Calculations on YTlSeTe (11-20) [P-6m2] (6.3 Å film) with mBEEF yield a valence band maximum below the vacuum level of 4.7 eV.

With DFT-HSE06, we obtain for neutral yttrium on the silver site (6-fold site) in YAg5 [F-43m] (24-atom cell, Ag-rich) (remark: doubtful: it includes the strain energy of another functional's geometry) an E_f of 1.5 eV.

With DFT-PBEsol, we obtain for InAl4N5 (100) [I-4] (14.2 Å film) a valence band maximum below the vacuum level of 5.8 eV.

Calculations on BeZn3S2Se2 (11-20) [R3m] (9.5 Å film) with DFT-HSE06 yield a γ_surf of 0.4 J/m^2.

With DFT-HSE06, we obtain for an indium-on-aluminum substitution in calcium titanate-type MgAl2O4 (1 in 12) a lattice parameter along the a axis of 2.803 Å, a lattice parameter b of 9.258 Å, a lattice constant c of 9.455 Å, an average distance from the impurity site to the 6 nearest atoms of 2.104 Å and a relative change in volume per atom of 3.241 %.

With DFT-r2SCAN, we obtain for SrAuZnGa2 [I-4m2] a DOS within ~0.4 eV of EF of 0.404 states/eV per atom.

With HSEsol, we obtain for Ba3MnSb2O9 [P-3m1] a highest spin moment of any atom of 4.516 μB. In the lab, Ba3MnSb2O9 (C2/c) shows an ordered moment of 4.08 μB (for Mn, 2.3 K, powder neutron diffraction).

Calculations on an arsenic-on-sulfur substitution in CdHg3STe3 [Amm2] (1 in 4) with DFT (LDA) yield an energy of substitution of 1.1 eV.

Calculations on YIn2Sc3Pd6 [Immm] with optPBE-vdW yield a formation energy of -0.8 eV per atom.

With rev-vdW-DF2, we obtain for AgCu4 (001) [C2/m] (4.1 Å film) a DOS within ~0.2 eV of EF of 0.302 states/eV per atom.

Calculations on TiVO4 (001) [P21/m] (17.9 Å film) with DFT-HSE06 yield a mean distance to the closest neighbouring atom of 1.765 Å, a height difference between the highest and lowest nuclei in the film of 16.56 Å and a minimum nearest-neighbour distance of 1.669 Å.

Calculations on a neutral iridium vacancy in IrPtCuAl [F-43m] (32-atom cell, from the pure elements) with BEEF-vdW yield an E_f of 0.7 eV.

With vdW-DF-cx, we obtain for C substituting for N (site 2 of 3) in Zn3MoN4 [Pmn21] (1 in 16) a net spin magnetic moment per cell of 0.960 μB and a highest spin moment of any atom of 0.356 μB.

Calculations on the (100) surface of SrO2 [Immm] (18.9 Å film) with r²SCAN+D3(BJ)-ATM yield a valence band maximum below the vacuum level of 3.5 eV.

With rVV10, we obtain for ZrSn3Se8 [P2/m] a DOS within ~0.4 eV of EF of 0.349 states/eV per atom.

Calculations on CdS (11-20) [R3m] (10.3 Å film) with DFT-HSE06 yield a valence band maximum below the vacuum level of 6.6 eV. In experiments on CdS (phase not stated), the ionisation energy is 7.26 eV (photothreshold).